First-principles data

Within DFT-PBEsol, YIn$_2$ScN$_4$ (#160) is found to have an elastic Debye temperature of 561.4 K. Within PET-OMat-S (machine-learned potential), ordered BaS$_{0.2}$Se$_{0.8}$ (#71) (uniaxially strained by +1.6% along [010]) is found to have a volume of 37 Å³/atom. Within hybrid DFT (HSE06), CrAlH6 (No. 148) is found to have a calculated band gap of 2.7 eV. Hf$_3$B$_4$ (#71) was studied in DFT-PBEsol, where its lowest optical phonon at the zone centre (negative if imaginary) equals 148.8 cm⁻¹. Y$_4$C$_3$ (#220) was studied in SevenNet-l3i5 (machine-learned potential), where its lowest optical phonon at the zone centre (negative if imaginary) equals 97.24 cm⁻¹. SnHf$_2$S$_3$Se$_3$ (#156) (+3% biaxial (0001) strain at constant perpendicular cell length) was studied in rVV10, where its energy relative to the unstrained cell equals 18.71 meV/atom and its mean in-plane stress, positive in tension equals 3.818 GPa. La$_3$NOSe$_2$ (#12) was studied in DFT (r2SCAN), where its mean electronic relative permittivity equals 6.091 and its long-wavelength refractive index (mean over directions) equals 2.468. Within DFT (LDA), 2H-VTe$_2$ (remark: doubtful) is found to have a volume of 23 Å³/atom. When VTe2 (C2/m) is measured, the volume is 24.47 Å³/atom (diffraction). Within DFT-PBEsol, GaAuSr$_4$ (#123) is found to have a lowest optical phonon at the zone centre (negative if imaginary) of 27.79 cm⁻¹, a resistivity from phonons at 300 K (in the basal plane) of 34.49 μΩ cm, a resistivity from phonons at 300 K (along c) of 36.11 μΩ cm, an electron-phonon coupling constant λ of 0.341 and an electrons' mean free path at 300 K of 6.775 nm. Within DFT-PBEsol, LiSeO3F (C2/m) is found to have a mean electron effective mass of 0.78 m_e. Ba2Zn2OSe2F2 (I4/mmm) was studied in SevenNet-l3i5 (machine-learned potential), where its shear modulus (Hill average) equals 21.33 GPa, its Young's modulus (Hill average) equals 57.76 GPa, its elastic constant C11 equals 104.9 GPa, its elastic constant C12 equals 78.38 GPa, its elastic constant C13 equals 45.97 GPa and its elastic constant C33 equals 72.13 GPa. Within ωB97X, TaZrScO$_6$ (#102) is found to have a calculated band gap of 10.3 eV. Ir3Zn (P4/mmm) was studied in DFT-PBEsol, where its elastic constant C13 equals 209.7 GPa, its elastic constant C33 equals 353.3 GPa, its elastic constant C44 equals 136.2 GPa, its Poisson's ratio (Hill average) equals 0.288, its longitudinal speed of sound in a polycrystal equals 4.950 km/s and its transverse speed of sound in a polycrystal equals 2.703 km/s. Within DFT-PBEsol, Pt$_4$Mo (#87) (+1% biaxial (001) strain at constant perpendicular cell length) (remark: without LO-TO splitting) is found to have a highest zone-center phonon frequency of 166 cm-1. MgTi$_4$C$_2$P (#187) was studied in OFR2, where its formation energy equals -0.8 eV/atom. Zn$_4$W$_2$Ti$_3$Sc$_3$ (#139) was studied in r2SCAN+D3(BJ)-ATM, where its density of states within about 0.4 eV of the Fermi level equals 0.882 states/eV per atom, its spin polarisation near the Fermi level equals 3.14 % and its largest spin moment on one atom equals 1.159 μB.